crystal & space group & case & theory & remark & result & measured \\
\hline
zirconium(IV) silicate & F-43m & - & r²SCAN & - & calculated band gap 5.44 eV & ZrSiO4 (I41/amd): band gap 7.1 eV (estimate from synchrotron-excited luminescence spectra) \\
alpha-caesium chloride & - & - & LDA & - & volume 31.1 Å³/atom & volume 34.84 Å³/atom (diffraction) \\
lead zirconate titanate 50/50 & R3m & - & SevenNet-0 (machine-learned potential) & - & energy relative to the I4mm structure 2.08 meV/atom & - \\
NiCo2FeB4 & Pm & at 16 GPa & PBE & - & volume 7.4 Å³/atom & - \\
2H-gallium monophosphide & - & - & r²SCAN & - & volume 20.3 Å³/atom & GaP (F-43m): volume 20.24 Å³/atom (diffraction) \\
CsCl-type ruthenium monoaluminide & - & +3% biaxial strain in the (001) plane & PBE & - & lowest optical phonon at the zone centre (negative if imaginary) 283.1 cm⁻¹ & - \\
BiNaTe2 & Fdd2 & - & PBE & doubtful: it includes the strain energy of another functional's geometry & energy relative to the P4/mmm structure -86.38 meV/atom & - \\
ordered Hf0.75Zr0.25O2 & P1 & +2.25% shear strain between [010] and [001] & SevenNet-0 (machine-learned potential) & - & energy relative to the unstrained cell 1.583 meV/atom; shear stress 1.909 GPa & - \\